formula & space group & case & functional & remark & result & expt. \\
\hline
Cu7Ge & Fm-3m & Sn substituting for Ge, 1 in 4 & r²SCAN & - & substitution energy 0.33 eV & - \\
Hf7ZrFe2Ni2As4 & Cm & - & PET-OMat-S (machine-learned potential) & - & shear modulus (Hill average) 69.58 GPa; Young's modulus (Hill average) 179.6 GPa; highest zone-centre vibration of the computed cell 270.6 cm⁻¹; energy of mixing from Zr4FeNiAs2 and Hf4FeNiAs2 in the Pm structure 3.437 meV/atom; Poisson's ratio (Hill average) 0.290; longitudinal speed of sound in a polycrystal 4.596 km/s & - \\
Ag7Zn2Ga2 & Imm2 & (010)-oriented surface, 5.9 Å thick layer & HSE & doubtful & density of states within about 0.2 eV of the Fermi level 0.229 states/eV per atom & - \\
FrRb2Ag3As2 & R-3m & point defect Se(As), on 1 of 8 sublattice sites & rVV10 & doubtful & substitution energy -0.32 eV & - \\
Sr2Bi3 & Immm & - & GGA-PBEsol & - & volume 34.4 Å³/atom & Sr2Bi3 (Pnna): volume = 35.03 Å³/atom (diffraction) \\
trirutile-type MgBi2O6 & - & point defect Li(Bi), on 1 of 8 sublattice sites & HSE & - & calculated widest gap near the Fermi level 0.386 eV; calculated gap between filled and empty levels 0.386 eV; net spin moment of the cell 4 μB; largest spin moment on one atom 0.740 μB & undoped MgBi2O6 (P42/mnm): optical gap = 1.8 eV (diffuse reflectance) \\
Ba2PtCu & R3m & (11-20)-oriented surface, 6.7 Å thick layer & r2SCAN+SOC & doubtful: it includes the strain energy of another functional's geometry & surface energy 0.56 J/m2 & - \\
BaCaCdSb2 & Cmc21 & - & r2SCAN+D3(BJ)-ATM & - & calculated widest gap near the Fermi level 0.639 eV; calculated gap between filled and empty levels 0.639 eV & - \\
Ir2PdSi2 & P4/mbm & - & r2SCAN+SOC & - & formation energy -0.55 eV/atom & - \\
AsPTe3 & C2/m & - & vdW-DF3-opt1 & - & volume 26.7 Å³/atom & - \\
InSnBr3 & R3c & point defect Mn(In), on 1 of 6 sublattice sites & HSE12 & - & calculated widest gap near the Fermi level 1.659 eV; calculated gap between filled and empty levels 0.022 eV; net spin moment of the cell 4 μB; largest spin moment on one atom 4.646 μB & - \\
Nb4CrN5 & I4/m & - & MACE-MPA-0 (machine-learned potential) & - & elastic constant C44 16.32 GPa; Poisson's ratio (Hill average) 0.418; longitudinal speed of sound in a polycrystal 6.520 km/s; transverse speed of sound in a polycrystal 2.441 km/s; elastic Debye temperature 374.8 K & - \\
MgP2H10O10 & P-1 & point defect N(P), on 1 of 4 sublattice sites & HSE06+D3 & - & calculated widest gap near the Fermi level 7.057 eV; calculated gap between filled and empty levels 7.057 eV & - \\
Fe2Pd8Sb & C2/m & (100)-oriented surface, 13.3 Å thick layer & r²SCAN & - & density of states within about 0.2 eV of the Fermi level 0.586 states/eV per atom; spin polarisation near the Fermi level -42.85 %; largest spin moment on one atom 3.585 μB & - \\
PuOs2Si2 & I4/mmm & - & r²SCAN & - & net magnetic moment 1.10 μB/atom & - \\
Sr2NiCuP2 & P-6m2 & (11-20)-oriented surface, 9.9 Å thick layer & HSE & doubtful: it includes the strain energy of another functional's geometry & surface energy 1.00 J/m2 & - \\